Simulation summary

When the (11-20) surface of In2AlP2As (P3m1) (6.2 Å film) is calculated with LDA (remark: doubtful: it includes the strain energy of another functional's geometry), the E_surf is 0.8 J/m2. We ran rev-vdW-DF2 on a 2D form of gamma-gallium selenide (R3m) (2-layer-thick film) and found that its E_vac − E_VBM is 5.7 eV. Experimentally, GaSe (P-6m2) has an ionisation energy of 5.4 eV (ultraviolet photoemission in ultrahigh vacuum).